1. zinc-doped CuGaSe2 containing 40 mol% CuGaS2, with a dopant concentration of 10^20.55 cm⁻³, grown at 950 °C with anion and copper shares of 1 and 1 respectively: VASP (PBEsol) (remark: in holes, at the solubility limit) log10 of the doping limit per cm³ 21.06
2. Ni2 Si2 Th1 (I4/mmm): r2SCAN volume 16 Å³/atom; vs expt.: volume = 15.87 Å³/atom (diffraction)
3. kieserite-type MgSeO4·H2O: PBEsol net moment 0.0 μB/atom
4. Lu4 N4 O1 Y1 (I4/m), (130) face: PBE surface energy 1.1 J/m2